Computed values

Calculations on 2H-silicon carbide [P63mc] (+0.8% biaxial strain in the (0001) plane) with PBEsol0 yield a calculated band gap of 3.96 eV. In the lab, unstrained SiC (2H, P63mc) shows a band gap of 3.3 eV (298 K, indirect, approximate).
Calculations on NaZn2 [Fd-3m] with DFT (PBEsol) yield a calculated band gap of 0.00 eV.
With HSE06 hybrid DFT, we obtain for B1 lithium chloride a calculated band gap of 7.95 eV. Measurements on it find a band gap of 9.4 eV (NaCl structure).
Calculations on barium chloride (BaCl2) [Fm-3m] (on the lattice of SrCl2) with GW (G₀W₀@PBE) yield a calculated band gap of 7.86 eV.
Calculations on cristobalite-type boron arsenate (+0.5% biaxial strain in the (001) plane) with HSE06 hybrid DFT yield a calculated band gap of 6.71 eV.
Calculations on gallium nitride (GaN) with r²SCANh yield a calculated band gap of 3.07 eV. In the lab, it shows a band gap of 3.39 eV (wurtzite, 298 K).
With PBE+D3(BJ), we obtain for ordered Mg0.5Zn0.5O [R-3m] (+4.5% biaxial strain in the (0001) plane, other dimensions held) a calculated band gap of 2.04 eV. When Mg0.5Zn0.5O (alloy, P63mc) is measured, the band gap is 4.5 eV (film).
Calculations on TiIrAl2 [I-4m2] (on the lattice of TiAgAl2) with r2SCAN meta-GGA yield a calculated band gap of 0.00 eV.
Calculations on cubic boron nitride (at 16 GPa) with GW (G₀W₀@PBE) yield a calculated band gap of 6.21 eV. In the lab, BN (cubic (zincblende), F-43m) at ambient pressure shows a band gap of 6.0 eV (indirect).
With PBE+rVV10L, we obtain for CsCl-type TiRu (+1% biaxial strain in the (001) plane, other dimensions held) a calculated band gap of 0.00 eV. In experiments on unstrained TiRu (B2, Pm-3m), the band gap is 0 eV (a metal, no gap).
Calculations on hexagonal diamond silicon (+1.5% shear strain between [1-100] and [11-20]) with DFT (PBE) yield a calculated band gap of 0.24 eV. Measurements on unstrained Si (4-layer polytype, P63/mmc) find a band gap of 1.2 eV (optical transmission).
Calculations on hexagonal lithium peroxide (+3% biaxial strain in the (11-20) plane, other dimensions held) with AM05 yield a calculated band gap of 2.00 eV. Measurements on unstrained LiO (P63/mmc) find an optical gap of 3.0 eV (powder, 295 K, UV/Vis diffuse reflectance).